GW (G0W0 from r2SCAN) predicts that Sc2Sr3O5Te (P4/mmm) (start: r²SCAN) has a calculated band gap of 4.1 eV.
DFT-HSE06 predicts that Ga2O3 (R-3m) has a calculated band gap of 2.5 eV. As measured, Ga2O3 (C2/m) has a band gap of 4.9 eV (bulk).
DFT-HSE06 gives MgZnP2Se6 (P21) a calculated band gap of 2.6 eV.
DD-r2SCANH with spin-orbit coupling predicts that TlGa2B3O9 (P-62c) has a calculated band gap of 4.9 eV.
DFT-HSE06 gives SnAg2Ba8Te5 (I4/mmm) a calculated band gap of 0.1 eV.
r2SCAN+rVV10 gives PtBaTe2 (Cmcm) a calculated band gap of 0.0 eV.
DFT-HSE06 gives Sn3GeS8 (P2/m) a calculated band gap of 2.1 eV.
r2SCAN+rVV10 predicts that antiperovskite Sr3SbN (Pm-3m) has a calculated band gap of 0.5 eV. As measured, it has a band gap of 1.15 eV (powder, diffuse reflectance).
DFT-HSE06 predicts that YNdCs2Te4 (P2/m) (remark: 4f levels left out) has a calculated band gap of 2.0 eV.
DFT-r2SCAN predicts that SnHgSCl2 (Cmcm) has a calculated band gap of 1.9 eV.
DFT-HSE06 predicts that AlBeGdO4 (Pnma) has a calculated band gap of 6.4 eV.
DFT-r2SCAN gives RuOs (Pmma) a calculated band gap of 0.0 eV.
DFT-HSE06 predicts that AlK2F5 (Cmcm) has a calculated band gap of 8.4 eV.
r2SCANh gives Zn26CrO27 (Fm-3m) a calculated band gap of 0.0 eV.
DFT-HSE06 predicts that Al2C (P63/mmc) has a calculated band gap of 0.4 eV.
r2SCAN+rVV10 predicts that TlRb2As2Cl9 (P-3m1) has a calculated band gap of 2.5 eV.